Experimentally, LaBr3 (P63/m) has a volume of 30.98 Å³/atom (diffraction).
Task: estimate the r2SCAN result for hexagonal LaBr₃.
Answer: volume per atom 31.8 Å³ per atom

Task: estimate the PBE result for TiSi₂O₆ in No. 5 (-1% (001) biaxial strain).
Answer: volume per atom 15.0 Å³ per atom

Q: What does PBEsol give for Al2PSb in R3m?
A: The volume per atom is 24.6 Å³ per atom.

Task: estimate the PBEsol result for Ta₂NbN₃ in No. 174 (-0.5% (0001) biaxial strain).
Answer: volume per atom 11.2 Å³ per atom